Task: estimate the r2SCAN+rVV10 result for TiBr3 (R-3c).
Answer: ΔHf -1.36 eV atom⁻¹
In experiments on TiBr3 (phase not stated), the formation enthalpy is -548.5 kJ/mol, or -1.421 eV/atom (298 K).

Q: What does r²SCAN give for rhabdophane-type samarium phosphate?
A: The density is 4.52 g/cm^3 and the decomposition energy (negative if stable) is 28 meV atom⁻¹.

Q: What does PBE give for Lu4Rh7Ge6 (Im-3m)?
A: The ΔHf is -0.92 eV atom⁻¹.

Q: What does the RPA on formation and cohesion (on PBEsol's orbitals) give for Ca3LaAs3 (R3c) (remark: from grey As)?
A: The compound formation energy from RPA total energies is -1.37 eV atom⁻¹.

Q: What does r²SCAN give for tetragonal Zr₂CN (P4/mmm) (without spin polarization)?
A: The density is 6.89 g/cm^3, the energy of cohesion is 7.47 eV atom⁻¹ and the Fermi-level density of states is 0.24 per eV per atom.

Task: estimate the r²SCAN result for trigonal thallium pyrovanadate (Tl₄V₂O₇) (P3̄m1).
Answer: average volume per atom 18.3 Å3/atom
Experimentally, Tl4V2O7 (P-3m1) has a volume of 18.17 Å³/atom (293 K, diffraction).

Task: estimate the r²SCAN result for orthorhombic Ti₂ZnN (Cmcm).
Answer: ΔHf -1.18 eV atom⁻¹

Q: What does PBE against the same structure give for cubic zirconium(IV) nitride (compare: structure)?
A: The E_PBE − E_PBE(lower structure in the trial's report) is 51 meV atom⁻¹.

Task: estimate the HSE06 result for trigonal rubidium hexafluorozirconate (Rb₂ZrF₆) (P3̄m1).
Answer: ΔHf -3.55 eV atom⁻¹

Q: What does PBEsol+DMFT on the frontier bands at 600 K, paramagnetic give for triclinic AgHg(SeO₄)₂ (P1̄) (kelvin: 600)?
A: The Eg from paramagnetic frontier-band DMFT is 2.7 eV, the paramagnetic-state persistent on-site moment (one Cartesian component) from dynamical mean-field theory on the frontier bands is 1 Bohr magnetons and the instantaneous local moment √⟨m_z²⟩ from DMFT for the frontier bands is 1 Bohr magnetons.

Q: What does r²SCAN give for cubic CdTc₂O₄ (Fd3̄m)?
A: The density is 7.05 g/cm^3, the decomposition energy (negative if stable) is 224 meV atom⁻¹, the energy of cohesion is 4.78 eV atom⁻¹ and the Fermi-level density of states is 0.64 per eV per atom.

Task: estimate the r²SCAN result for hexagonal Sc₂PdAl₃ (P6₃/mmc).
Answer: density 4.40 g/cm^3, decomposition energy (negative if stable) -12 meV atom⁻¹, energy of cohesion 4.56 eV atom⁻¹ and Fermi-level density of states 0.61 per eV per atom

Task: estimate the r2SCAN+U result for cubic Mn₃Al₂Si₃O₁₂ (Ia3̄d).
Answer: density 4.19 g/cm^3 and decomposition energy (negative if stable) -21 meV atom⁻¹
When it is measured, the density is 4.19 g/cm³ (spessartite, 298 K).

Q: What does r2SCAN+rVV10 give for TaS2Cl2 (C2/m)?
A: The average volume per atom is 21.5 Å3/atom.

Task: estimate the r²SCAN result for Li6BN3 (Cm).
Answer: density 1.94 g/cm^3 and energy of cohesion 3.69 eV atom⁻¹

Task: estimate the r²SCAN result for monoclinic Cs₄PtCN₂ (C2/m).
Answer: calculated band gap Eg 1.79 eV

Task: estimate the PBE result for NaLa2Sb4 (P-4m2).
Answer: ΔHf -0.73 eV atom⁻¹

Task: estimate the r²SCAN result for cubic Rh₃Sn (Pm3̄m).
Answer: average volume per atom 15.1 Å3/atom

Task: estimate the r2SCAN+rVV10 result for monoclinic PbCr₂S₄ (P2/m).
Answer: magnetic moment 0.86 Bohr magnetons per atom

Q: What does r2SCAN+D4 give for orthorhombic AlNb₂O₆ (Cmmm)?
A: The ΔHf is -3.00 eV atom⁻¹.

Task: estimate the r2SCAN+U+rVV10 result for monoclinic MnI₂·2H₂O (C2/m).
Answer: ΔHf -1.01 eV atom⁻¹
In experiments on MnI2(H2O)2 (phase not stated), the formation enthalpy is -0.9704 eV/atom (298 K).

Q: What does r²SCAN give for fluorite-type PtIn₂?
A: The ΔHf is -0.61 eV atom⁻¹.

Task: estimate the r2SCAN+U result for tetragonal Mn₂CrO₆ (P4₂/mnm).
Answer: magnetic moment 0.00 Bohr magnetons per atom

Task: estimate the r2SCAN+U+rVV10 result for CrTiO3 (P-1).
Answer: average volume per atom 10.2 Å3/atom